| Formula | Symmetry | System | Theory | Remark | Result | measured |
|---|---|---|---|---|---|---|
| MnAlF5 | Immm | - | DFT-HSE06 | - | cell volume per atom 12 A^3/atom | MnAlF5 (Cmcm): volume 12.03 Å³/atom (diffraction) |
| Co2Ga2InMn | I4/mmm, #139 | - | DFT-r2SCAN | doubtful | net magnetic moment μ 0.3 μ_B/atom | - |
| AsCl6MgTl | P312, #149 | - | DFT-HSE06 | - | formation energy per atom -1.2 eV atom⁻¹ | - |
| ordered Sc0.25In0.5Al0.25N | Amm2, #38 | - | r2SCAN+rVV10 | doubtful | directionally averaged hole effective mass (harmonic mean) 1.157 m₀ | - |
| thallium arsenic selenide (Tl3AsSe3) | R3m, #160 | pressure: 0.5 GPa | DFT-HSE06 | - | cell volume per atom 30 A^3/atom | Tl3AsSe3 (R3m) at ambient pressure: volume 28.50 Å³/atom (diffraction) |
| Al4AuCa2Pt5 | Cmmm, #65 | under uniaxial strain of +0.75% in the [001] direction | DFT-PBEsol | - | E_strained − E_unstrained 0.734 meV atom⁻¹; axial stress under uniaxial loading (tensile positive) 1.635 GPa | - |
| Au3InO6Tl2 | C2/m, #12 | - | DFT-PBEsol | without LO-TO splitting | highest-frequency Γ mode without LO–TO splitting 585 1/cm | - |
| BiInS6Sb2 | Cm, #8 | pressure: 8 GPa | rVV10 | - | lowest ω_opt(Γ) (< 0 if imaginary) 59.48 1/cm | - |
| AlN3Sc2 | P-3m1, #164 | - | HSE03 | - | calculated minimum direct band gap 2.857 eV | - |
| Cu2CdSiSSe3 | Cm | -1.6% uniaxial strain along [100] | TM | - | cell volume per atom 21 A^3/atom | - |
| Cd2ClI2MgP | Pm, #6 | - | MACE-MPA-0 (machine-learned potential) | - | lowest ω_opt(Γ) (< 0 if imaginary) 34.14 1/cm | - |
| Cd3S2Sn2Te3 | R-3m, #166 | - | DFT-PBEsol | - | Hill shear modulus 22.71 GPa; polycrystalline Young's modulus (Hill) 60.40 GPa; Poisson's ratio from the Hill-averaged bulk and shear moduli 0.330; longitudinal wave velocity of the polycrystalline aggregate 3.661 km s⁻¹; v_t (polycrystal) 1.846 km s⁻¹; Debye temperature from elastic constants 209.5 K | - |
| AlSiTe3 | C2/m | - | evGW@r2SCAN | - | calculated minimum direct band gap 2.076 eV | - |
| ordered Sn0.375Si0.125Ge0.5 | Pm, #6 | - | DFT-r2SCAN | - | average DOS within approximately ±0.4 eV of the Fermi level 0.061 states/eV per atom; ω_max(Γ) of the simulation cell 359.7 1/cm; mixing energy relative to SnGe and SiGe in the Pmna structure 29.65 meV atom⁻¹ | - |
| GaNi4Ta | F-43m, #216 | - | optB88-vdW | - | calculated E_gap 0.0 eV | - |
| ordered Hf0.5Ti0.5S2 | Pmn21, #31 | - | DFT-r2SCAN | - | cell volume per atom 22 A^3/atom | - |
| CoCu2NPd | P4/mmm, #123 | under biaxial strain of -1.5% in the (001) plane | r2SCAN+SOC | - | highest spin magnetic moment among all atomic sites 1.670 μB; largest magnitude of the atomic orbital moment μ_L 0.109 μB | - |
| NbAu3 | P4/mmm | - | DFT-PBEsol | - | formation energy per atom -0.1 eV atom⁻¹ | - |
| ordered Ge0.5Sn0.5Te0.25S0.25Se0.5 | Cm, #8 | - | vdW-DF-cx | doubtful: the gap is so narrow that the bands may be inverted | electron band mass 0.19 m₀ | - |
| wolframite-type scandium niobate | P2/c, #13 | - | DFT-PBEsol | - | Hill shear modulus 65.39 GPa; polycrystalline Young's modulus (Hill) 174.4 GPa; ω_max(Γ) of the simulation cell 808.4 1/cm; Poisson's ratio from the Hill-averaged bulk and shear moduli 0.333; longitudinal wave velocity of the polycrystalline aggregate 7.349 km s⁻¹; v_t (polycrystal) 3.674 km s⁻¹ | - |
| HfW2NbSi4 | Pmm2 | - | vdW-DF | - | average DOS within approximately ±0.2 eV of the Fermi level 0.534 states/eV per atom | - |
| Ba2O3Sr | Cmcm, #63 | - | DFT-r2SCAN | - | calculated E_gap 3.1 eV | - |
| AgAs2CuSr2 | P-6m2, #187 | - | r2SCAN0 | - | calculated minimum direct band gap 1.541 eV | - |
| Cs2SrZnBi2 | P-4m2 | - | HSE12 | - | calculated minimum direct band gap 0.816 eV; directionally averaged hole effective mass (harmonic mean) 0.513 m₀ | - |
| Al2MoRhRu2 | P4mm, #99 | - | PET-OMat-S (machine-learned potential) | - | lowest ω_opt(Γ) (< 0 if imaginary) 117.3 1/cm | - |
| ordered NdNiGe0.5Si0.5 | P-6m2, #187 | - | mBEEF | - | calculated E_gap 0.0 eV | - |
| Na2NiBr5 | I4mm | - | MS1 | - | cell volume per atom 30 A^3/atom | - |
| HgRhNiIn | F-43m | - | DFT-r2SCAN | - | lowest ω_opt(Γ) (< 0 if imaginary) 112.8 1/cm | - |
| AuFe4Zr | F-43m, #216 | - | EAM (force field) | - | Hill shear modulus 83.93 GPa; polycrystalline Young's modulus (Hill) 222.0 GPa; elastic stiffness coefficient c11 305.2 GPa; elastic stiffness coefficient c12 160.0 GPa; elastic stiffness coefficient c44 92.47 GPa; Poisson's ratio from the Hill-averaged bulk and shear moduli 0.323 | - |
| Co4NbNi | F-43m, #216 | - | DFT-r2SCAN | - | cell volume per atom 12 A^3/atom | - |
| HfPd2V2 | Cmcm, #63 | - | MACE-MPA-0 (machine-learned potential) | - | bulk modulus K 135 GPa | - |
| Mg3Ga | Pm-3m | - | DFT-r2SCAN | - | average DOS within approximately ±0.2 eV of the Fermi level 0.362 states/eV per atom; ⟨v_F⟩ 10.47 10⁵ m/s; Hill shear modulus 26.33 GPa; polycrystalline Young's modulus (Hill) 66.80 GPa; elastic stiffness coefficient c11 77.03 GPa; elastic stiffness coefficient c12 33.68 GPa | - |